compound	space group	system	method	remark	electronic permittivity	measured
K2CrO4	Pnma	on the r2SCAN+D4 structure	r²SCAN	-	2.72	-
Cl2CuO2Sr2	I4/mmm, tetragonal	at the r2SCAN geometry	r²SCAN with independent particles and HSE06's gap	-	3.87	electronic permittivity = 3.8 (quoted experimental value)
KTP-type AsO5RbTi	-	-	PBE0	-	3.25	-
cubic GeO3Sr	-	structure relaxed with r2SCAN+D4	r²SCAN	-	4.25	-
MgAl2O4 spinel	Fd-3m	-	revPBE	-	3.09	electronic permittivity = 3 (square of refractive index)
zinc blende AlP	F-43m, cubic	at the r2SCAN geometry	r²SCAN with independent particles and r²SCAN's gap	-	7.64	electronic permittivity = 7.5 (sphalerite, derived from refractive index measurements)
zinc-blende ZnSe	F-43m	-	RPBE	-	7.20	electronic permittivity = 6.2
åkermanite (Ca2MgO7Si2)	-	-	GGA-PBEsol	-	2.95	-
alpha-BiO4Ta	-	-	GGA-PBE	-	5.76	-
BaO9Ti4	Pmmn, orthorhombic	-	HSE	-	4.73	-
Ga2MgS4	C2/c, monoclinic	at the r2SCAN geometry	HSE	on the structure from r²SCAN	5.00	-
FeLiO4P	Pnma, orthorhombic	-	PBEsol+U	on the crystal relaxed again in that, with a U of 3.5 eV on Fe	3.24	-
stibnite S3Sb2	-	-	GGA-PBEsol	-	14.9	electronic permittivity = 7.2 (orthorhombic, in the basal plane)
N2O6Sr	Pa-3, cubic	-	PBE+D3	-	2.55	electronic permittivity = 2.46
EuF2	Fm-3m, cubic	-	PBEsol+U	on the crystal relaxed again in that, with a U of 8.8 eV on Eu	2.53	electronic permittivity = 2.42 (fluorite, 80 K)
BiSbSe2Te	R3m, rhombohedral	-	DFT-LDA	-	37.0	BiSbSe2Te (alloy, R-3m): electronic permittivity = 35 (in the basal plane, infrared reflectance and interference fringes)